HISS run on Cl2FRb (Cm, #8), (010) face, 4.6 Å thick film finished: ionization energy = 8.29 eV
LDA run on ordered Ge1.5Si1.5C2 (Imm2, #44), In dopant on a Ge site (site 1 of 3), 1 of 15 replaced finished: density of states within about 0.4 eV of the Fermi level = 0.115 states/eV per atom
HSE06 run on LaPdAs (Cmcm) finished: computed band gap = 0.00 eV
PET-OMat-S (machine-learned potential) run on ordered InP0.2As0.4Sb0.4 (Imm2, #44) finished: lowest optical phonon at the zone centre (negative if imaginary) = 38.21 cm⁻¹
BEEF-vdW run on La5MgSc2 (I4mm, #107), neutral Mg self-interstitial, relative to the pure elements, supercell of 32 atoms (remark: doubtful: it includes the strain energy of another functional's geometry) finished: defect formation energy = 1.59 eV
PBEsol run on MgO3V (Cmcm, #63), Sc dopant on a vanadium site, 1 of 8 replaced finished: net spin moment of the cell = 6 μB, largest spin moment on one atom = 0.711 μB
PBEsol+D3(BJ) run on ordered Mg0.5Cd0.5S0.5Se0.5 (P4/mmm, #123), (110) face, 16.3 Å thick film (remark: doubtful: it includes the strain energy of another functional's geometry) finished: surface energy = 0.69 J/m2
HSE06 run on Fe4Hf5Pd (P4/mmm, #123) (remark: doubtful: it includes the strain energy of another functional's geometry) finished: energy of formation = -0.05 eV/atom
WC run on As2CdNa4 (R-3m, #166), neutral vacancy on the Na sublattice (10-fold site), 28-atom supercell (remark: doubtful) finished: net spin moment of the cell = 0.044 μB, largest spin moment on one atom = 0.008 μB
HSE06 run on Al2O8SnW (Cm, #8), neutral Al self-interstitial, 36-atom supercell (remark: doubtful) finished: computed widest gap near the Fermi level = 1.172 eV
PET-OMat-S (machine-learned potential) run on ordered SrNi2Si0.5Ge0.5 (P2_1/m, #11) finished: volume = 18.9 Å³/atom
PBEsol run on Cd5STe5Zn (P3m1, #156), In dopant on a Cd site (site 4 of 5), 1 of 15 replaced (remark: doubtful: the moment doesn't fit the electron count, so bands are partly filled on this k-mesh) finished: net spin moment of the cell = 0.778 μB, largest spin moment on one atom = 0.180 μB
PBEsol+DMFT run on CoMnNi2 (P4/mmm, #123), vanadium dopant on a Mn site, 1 of 8 replaced finished: largest lasting moment of a d shell in the paramagnet = 3.364 μB, largest instantaneous moment of a d shell = 3.566 μB
vdW-DF2 run on ordered CsYS1.5Te0.5 (P3m1, #156), (11-20) face, 10.3 Å thick film finished: electron affinity = 2.44 eV
BLYP run on BaZnGe3 (I4mm) finished: density of states within about 0.2 eV of the Fermi level = 0.317 states/eV per atom
OFR2 run on ordered W0.625Mo0.375 (P4/mmm, #123), neutral vacancy on the W sublattice (site 2 of 3), Mo-rich case, periodic cell with 32 atoms (remark: doubtful: it includes the strain energy of another functional's geometry) finished: defect formation energy = 3.44 eV
LDA run on Pb6SnS7 (R-3) finished: shear modulus (Hill average) = 37.85 GPa, Young's modulus (Hill average) = 95.26 GPa, elastic constant C11 = 113.6 GPa, elastic constant C12 = 32.67 GPa, elastic constant C13 = 50.54 GPa
HSE06 run on O4SrTe (Pbcn, #60) finished: lattice constant a = 5.604 Å, lattice constant b = 13.13 Å, lattice constant c = 5.024 Å, density = 5.015 g/cm³, mean distance to the nearest neighbour = 1.989 Å, shortest distance between two atoms = 1.841 Å; vs observed: a = 5.605, b = 13.181, c = 5.003 Å (295 K, diffraction, on the paper's own axes)
r2SCAN run on ordered V6Zn1.5Hg0.5N (I4mm, #107) finished: volume = 12.7 Å³/atom
r2SCAN run on Bi2Ni4Sb2Zr3 (Fmm2, #42), Nb dopant on a Zr site (site 2 of 2), 1 of 9 replaced finished: substitution energy = 1.71 eV
r2SCAN run on Ti4RuNi3 (P4/mmm), Pt substituting for Ni (site 2 of 3), 1 in 12 finished: substitution energy = -1.09 eV
HSEsol run on IrSiTe (P21/c) finished: computed smallest direct gap = 1.842 eV
PBEsol run on Mn2O8SnSr2 (C2/m, #12), (110) face, 15.5 Å thick film finished: largest spin moment on one atom = 2.503 μB
PBEsol run on IrPt2, (10-10) film, about 12 Å thick ({211} on the underlying cubic axes) finished: density of states within about 0.2 eV of the Fermi level = 1.540 states/eV per atom
r2SCAN+D3(BJ)+SOC run on NbS3SeW (Pm, #6), neutral vacancy on the Nb sublattice, relative to the pure elements, supercell of 36 atoms (remark: doubtful: it includes the strain energy of another functional's geometry) finished: defect formation energy = 6.91 eV
PBEsol run on ordered AgGa2AsSe1.5S0.5 (C2, #5) finished: density = 5.437 g/cm³, mean distance to the nearest neighbour = 2.420 Å, lattice constant a = 5.594 Å, lattice constant b = 17.83 Å, lattice constant c = 5.595 Å, β of the conventional cell = 90.53 °
PBEsol run on LaPtPdIn (R3m), (11-20) surface, 9.2 Å film finished: work function = 3.90 eV
SevenNet-0+D3(BJ) (machine-learned potential) run on ordered Hf0.4Zr0.4Ti0.2S2 (Cm, #8), neutral vacancy on the S sublattice (site 10 of 10), relative to the pure elements, supercell of 30 atoms finished: defect formation energy = 2.75 eV
HSE06 run on C3HfMoTa2 (R3m, #160), Pb dopant on a Ta site (site 1 of 2), 1 of 8 replaced finished: density of states within about 0.4 eV of the Fermi level = 0.141 states/eV per atom
HSE06 run on AuCa8Pd5Zn2 (Fmm2, #42) finished: density of states within about 0.4 eV of the Fermi level = 0.371 states/eV per atom
AM05 run on WPt3 (Pmmn) (remark: doubtful: it includes the strain energy of another functional's geometry) finished: energy of formation = -0.30 eV/atom
r2SCAN run on MgPb3S2Se2 (R3m), Ge substituting for Pb (next to 6 S), 1 in 12 finished: lattice constant a = 4.136 Å, lattice constant c = 41.60 Å, mean distance from the doped site to its 6 nearest neighbours = 2.937 Å, change in volume per atom = -0.374 %